Computed values

r2SCAN+rVV10 predicts that a (101) slab of (C3AsN3F8)3(C3AsN3IF7) in P1 has a surface energy of 0.1 J/m2.
r2SCAN gives LiCa2Mg2AlN4 in P21/c a bulk modulus of 112 GPa.
r2SCAN gives the magnesium tin iodide MgSnI4 in P2_1/m a net moment of 0.0 μB/atom.
r2SCAN gives NaInGeO4 in Pnma an energy of formation of -1.9 eV/atom.
r2SCAN gives the Ca-Pt-Al compound CaPt2Al2 in I4/mmm an energy of formation of -1.0 eV/atom.
r2SCAN+rVV10 gives a (010) slab of Cs2Sr3Ti4O11F2 in Amm2 a surface energy of 1.0 J/m2.
r2SCAN gives the V-Mo-Pd-Au compound VMo7PdAu3 in C2/m a net moment of 0.0 μB/atom.
r2SCAN predicts that G-phase MnAl12 has an energy of formation of -0.1 eV/atom.
r2SCAN gives TiNb3O4 in P-3m1 a largest atomic moment of 0.85 μB, a magnetisation of 0.00 T, a size of the spin polarisation at Fermi level of 0.00 % and a lead of parallel spins over the best other order of -29 meV per magnetic atom.
r2SCAN, with faces that a learned potential relaxed and DFT didn't gives the manganese iridium telluride MnIrTe4 in P-3m1 a formation energy of a 5 nm particle, from slabs that a learned potential relaxed and DFT didn't of -0.226 eV per atom.
r2SCAN gives the scandium titanium carbide Sc6Ti21C26 in Fm-3m (remark: the magnetic order is undecided) a net moment of 0.0 μB/atom.
vdW-DF-cx gives BTe in R-3m a density of 5.65 g/cm³ and an energy above competing phases of 175 meV/atom.
HSE06 gives the magnesium cadmium oxide Mg2CdO3 in P-3m1 a computed least direct gap of 3.83 eV.
r2SCAN gives a (10-14) slab of lithium scandium titanium oxide LiScTi2O6 in R3 a surface energy of 1.1 J/m2.
r2SCAN predicts that β-Ba3Ge4 in P42/mnm has a volume of 32 Å³/atom. Measurements on it find a volume of 31.93 Å³/atom (diffraction).
the study of a defect (r2SCAN, against HSE06's band edges) predicts that a hydrogen interstitial defect (H_i) in HoZnPO in P6_3mc has a formation energy of interstitial H⁺ at the valence-band top of 1.35 eV and a defect's formation energy in mid-gap, under the growth that favours it of 0.56 eV.
r2SCAN predicts that a (010) slab of CrSi11O25 in P1 (non-spin-polarized) (remark: may be polar) has a surface energy of 1.4 J/m2.
HSE06 predicts that Ca8Ga12O25(O2) in Cmm2 has an energy of formation of -2.3 eV/atom.
r2SCAN+rVV10 predicts that the Na-Y-Hg compound Na2Y2Hg3 in P4mm has a net moment of 0.0 μB/atom.
r2SCAN+rVV10 gives the calcium bismuth oxide Ca2Bi10O17 in P1 an energy of formation of -1.6 eV/atom.
r2SCAN predicts that Lu6Hf3N10 in C2/m has an energy above competing phases of 15 meV/atom.
r2SCAN gives the Ni-Cu-Al compound Ni4Cu4Al in I4/mmm a volume of 11 Å³/atom.
the study of doping limits (r2SCAN+rVV10, against HSE06's band edges) predicts that Hg2CdTeSe2 in Cmc2_1 has a n-type doping limit below the conduction-band bottom of -0.60 eV, a p-type doping limit above the valence-band top of -0.05 eV and a lower doping limit of -0.60 eV.
HSE06 predicts that TiGeBAsO8 in P3_1 has a net moment of 0.0 μB/atom.
r2SCAN+rVV10 predicts that Ga2SeS2 in P-3m1 has a computed band gap of 2.0 eV.
r2SCAN gives a hydrogen interstitial defect (H_i) in orthorhombic CaHfO3 in Pnma a binding energy of one added H atom of -2.93 eV, a volume that one added H atom takes up of 2.9 Å³ and a change of the cell's net moment with one H atom added of 1 μB.
r2SCAN predicts that Hf2Ta2Cu2Ge2Si4SeS in P4/nmm has a net moment of 0.0 μB/atom.
r2SCAN+rVV10 predicts that a (0001) slab of strontium beryllium oxide Sr3BeO4 in R-3c (remark: about 1.4 eV less on a face of like energy) has a semilocal ionisation energy of 4.20 eV and a semilocal electron affinity of 0.37 eV.
r2SCAN+rVV10 predicts that the (112) surface of Ta2Co2GaSb in P-4m2 (no spin) has a surface energy of 2.7 J/m2.
r2SCAN predicts that a neutral selenium-site vacancy (V_Se) in barium palladium selenide BaPd2Se3 in P4_12_12 (selenium-rich environment) has a defect formation energy of 2.2 eV.
r2SCAN predicts that a (100) slab of Sn2(AsO4)(PO4)(OH)2·2H2O in P1 has a surface energy of 0.4 J/m2.
r2SCAN gives Pt2CuAl in P4/mmm a shear modulus of 82 GPa and a Young's modulus of 217 GPa.